Calculated properties

According to DFT-HSE06, Pb2Li2YCa (C2/m, No. 12) has a density of states within about 0.4 eV of the Fermi level of 0.339 states/eV per atom.

According to r2SCAN+SOC, A15 AuTa3 has a density of states within about 0.4 eV of the Fermi level of 1.020 states/eV per atom.

At the DFT-r2SCAN level, the neutral mercury self-interstitial in HgLiRbF6 (P312, No. 149) (27-atom cell) shows a density of states within about 0.4 eV of the Fermi level of 0.433 states/eV per atom.

According to DFT-HSE06, a neutral vacancy on the scandium sublattice (site 7 of 7) in TiHfSc14 (Amm2, No. 38) (32-atom cell) has a density of states within about 0.4 eV of the Fermi level of 1.183 states/eV per atom.

At the AM05 level, a neutral vacancy on the rhodium sublattice in RhZrMg2 (F-43m, No. 216) (32-atom cell) shows a density of states within about 0.4 eV of the Fermi level of 0.785 states/eV per atom.

According to MS0, an oxygen-on-carbon substitution in H-phase AlTi2C (1 in 8) has a density of states within about 0.4 eV of the Fermi level of 0.386 states/eV per atom.

According to DFT-r2SCAN, Y4AgIn (P4/mmm) has a density of states within about 0.4 eV of the Fermi level of 1.141 states/eV per atom.

According to DFT (LDA), MgCa5 (P4/mmm, No. 123) has a density of states within about 0.4 eV of the Fermi level of 1.096 states/eV per atom.

At the DFT (LDA) level, Sn3In5Au2Cu2 (Fmm2, No. 42) shows a density of states within about 0.4 eV of the Fermi level of 0.343 states/eV per atom.

At the DFT-PBEsol level, a neutral vacancy on the barium sublattice in InPtBa2O6 (Fm-3m, No. 225) (30-atom cell) shows a density of states within about 0.4 eV of the Fermi level of 0.653 states/eV per atom.

At the HISS level, a titanium-on-scandium substitution (next to 3 As, 3 Ga and 2 Sc) in Ga3Sc10As3 (P-62m, No. 189) (10% Ti) (remark: doubtful: the average over energy may be far from the value at the Fermi level itself, and can even change the other way) shows a density of states within about 0.4 eV of the Fermi level of 0.427 states/eV per atom.

At the SCAN+rVV10 level, SnTi4MgC2 (P-6m2, No. 187) shows a density of states within about 0.4 eV of the Fermi level of 0.527 states/eV per atom.

According to DFT-r2SCAN, a neutral S-on-Se antisite (site 3 of 7) in Sn2Pt3S3Se7 (P3m1) (45-atom cell) has a density of states within about 0.4 eV of the Fermi level of 0.114 states/eV per atom.

At the DFT-r2SCAN level, a selenium-on-bromine substitution (next to 3 Sc and 1 Y) in Sc2Y2BBr5 (C2/m, No. 12) (1 in 15) (remark: doubtful: the average over energy may be far from the value at the Fermi level itself, and can even change the other way) shows a density of states within about 0.4 eV of the Fermi level of 0.372 states/eV per atom.

At the r2SCAN+rVV10 level, face-centered cubic Co shows a density of states within about 0.4 eV of the Fermi level of 0.739 states/eV per atom, a spin polarisation near the Fermi level of -65.69 % and a largest spin moment on one atom of 1.907 μB. As measured, Co (cubic close-packed (fcc), nanocrystalline, Fm-3m) has an ordered moment of 1.8 μB (film, 21.6 nm, for Co, 300 K, SQUID magnetometry).

According to DFT-r2SCAN, a neutral chromium-on-iron antisite defect in GaFeCr2N (P4/mmm, No. 123) (30-atom cell) (remark: doubtful: the cell may not be fully relaxed) has a density of states within about 0.4 eV of the Fermi level of 0.673 states/eV per atom and a spin polarisation near the Fermi level of -8.50 %.